Computed values

LDA gives ZnSbAsO (P4/nmm) (at 6 GPa) an average volume per atom of 15.6 Å³ per atom. MACE-MPA-0 (machine-learned potential) gives Fe6CoNi (P4/mmm, #123) an average volume per atom of 11.8 Å³ per atom. BLYP predicts that AlB2-type vanadium diboride (P6/mmm, #191) has an average volume per atom of 8.1 Å³ per atom. In experiments on it, the volume is 7.82 Å³/atom (diffraction). CHGNet 0.3.0 (machine-learned potential) gives Ni2InSb (Pmn21, #31) (-4.5% [001] uniaxial strain) an average volume per atom of 16.8 Å³ per atom. rev-vdW-DF2 predicts that PtPdSe3S (P21) (-1.5% uniaxial strain along [010]) has an average volume per atom of 21.7 Å³ per atom. SevenNet-l3i5 (machine-learned potential) predicts that bismuth orthotantalate (Cmmm, #65) has an average volume per atom of 14.5 Å³ per atom. Measurements on BiTaO4 (Pnna) find a volume of 13.72 Å³/atom (diffraction). PET-OMAD-S (machine-learned potential) predicts that ordered RuGe0.5Si0.5 (P21, #4) (at a pressure of 4.5 GPa) has an average volume per atom of 13.2 Å³ per atom. PET-MAD-S 1.6 (machine-learned potential) gives CSi5 (P3m1) an average volume per atom of 16.7 Å³ per atom. EAM (force field) gives TaW2 (Fmmm) (-2.4% uniaxial strain along [001]) an average volume per atom of 16.3 Å³ per atom. PBEsol gives CsRbNaScF6 (P42/mmc, #131) an average volume per atom of 16.4 Å³ per atom. SevenNet-l3i5 (machine-learned potential) predicts that CoNi4Si10 (I4/m, #87) (at a pressure of 5 GPa) has an average volume per atom of 12.8 Å³ per atom. MACE-MPA-0 (machine-learned potential) gives MoPb2 (P6422, #181) (-0.75% [1-100] uniaxial strain) an average volume per atom of 22.5 Å³ per atom. MACE-MPA-0+D3(BJ) (machine-learned potential) predicts that Ge2SiN4 (I-42d) (-3% uniaxial strain along [100]) has an average volume per atom of 10.8 Å³ per atom. PBEsol predicts that InBPAs (Pmm2, #25) has an average volume per atom of 18.7 Å³ per atom. LDA gives SnGeSb8Se14 (P2/m) an average volume per atom of 25.1 Å³ per atom. PET-OMAD-S (machine-learned potential) gives ordered Cd0.75Hg0.25Te (P-43m, #215) an average volume per atom of 34.4 Å³ per atom. r²SCAN gives Ag (Fm-3m) (at 2.5 GPa) an average volume per atom of 16.9 Å³ per atom. Experimentally, Ag (Fm-3m) at ambient pressure has a volume of 16.87 Å³/atom (diffraction). PET-OMat-S (machine-learned potential) gives Mg2LaNi9 (R-3m, #166) (ε_biax = -0.5% in the (0001) plane) an average volume per atom of 13.6 Å³ per atom. revPBE gives CsTiICl2 (P4/mmm, #123) (-1.5% [100] uniaxial strain) an average volume per atom of 33.5 Å³ per atom. MACE-MPA-0 (machine-learned potential) predicts that In3GaTe2Se2 (F222) (+0.75% biaxial strain in the (010) plane) has an average volume per atom of 30.8 Å³ per atom. rev-vdW-DF2 gives GeGaSbS4 (R3m) an average volume per atom of 21.4 Å³ per atom. SevenNet-0 (machine-learned potential) gives ordered Mg0.25Cd0.25Zn0.5O (R3m, #160) (ε_biax = +0.75% in the (0001) plane) an average volume per atom of 13.6 Å³ per atom. r2SCAN+rVV10 predicts that Ga2AlNP2 (Imm2, #44) has an average volume per atom of 16.6 Å³ per atom. PBE predicts that ordered Ba0.5Sr0.5ZrO3 (R3m, #160) has an average volume per atom of 15.0 Å³ per atom. PET-OMat-S (machine-learned potential) predicts that zinc silicon nitride (P3m1, #156) (ε_biax = -1.2% in the (0001) plane) has an average volume per atom of 10.6 Å³ per atom. PBEsol gives TiPbCSn (Pmm2, #25) an average volume per atom of 21.1 Å³ per atom. MACE-MPA-0 (machine-learned potential) gives Y2BiTaO7 (Imma) an average volume per atom of 14.2 Å³ per atom. MACE-MPA-0 (machine-learned potential) gives Sr3BAsO3 (P63/mmc, #194) an average volume per atom of 19.7 Å³ per atom. PET-OMat-S (machine-learned potential) predicts that NiCu2Li (P4/mmm, #123) has an average volume per atom of 11.4 Å³ per atom. LDA predicts that AlB3N2As2 (Imm2) has an average volume per atom of 14.5 Å³ per atom. RPBE predicts that Tl2Te5 (I4/m) has an average volume per atom of 43.2 Å³ per atom. optB88-vdW predicts that graphite (C) (P63/mmc) has an average volume per atom of 8.7 Å³ per atom. Measurements on it find a volume of 8.82 Å³/atom (diffraction).